Simulation summary

* orthorhombic ZrPtSi2 [Pmn21]: PBEsol a-axis lattice constant 4.065 Å, b lattice parameter 5.748 Å, c-axis lattice parameter 5.292 Å, crystal density 9.197 g cm⁻³, avg. NN distance rNN 2.572 Å, smallest interatomic separation 2.504 Å
* trigonal TiPdGe [P31m], aluminum-on-germanium substitution (next to 3 Pd and 6 Ti), 1/9 substitution: PBE substitution energy E_sub 0.57 eV
* MnP-type platinum monogermanide: rSCAN calculated Eg 0.00 eV; vs expt.: band gap 0 eV (a metal, no gap)
* orthorhombic lithium cuprate [Immm], neutral copper vacancy, 25 atoms per supercell, pure elements as reference: MACE-MPA-0 (machine-learned potential) E_f 1.52 eV
* hexagonal K2HgAs [P63/mmc]: PBEsol E_f -0.24 eV/atom
* trigonal CaAl2CGe [P3m1], neutral calcium vacancy, supercell of 30 atoms: PBEsol DOS within ~0.4 eV of EF 0.180 states/eV per atom
* tetragonal Mg3Cu2As2Te [P4/mmm], bromine-on-tellurium substitution, 1/4 substitution: PBE (remark: doubtful: it includes the strain energy of another functional's geometry) substitution energy E_sub -0.57 eV
* trigonal PtSTe [P3m1], phosphorus-on-sulfur substitution, 1/9 substitution: PBE+D3(BJ) a-axis lattice constant 3.834 Å, c-axis lattice parameter 4.721 Å, mean dopant-site bond length (CN = 3) 2.458 Å, per-atom volume change ΔV/V0 -0.295 %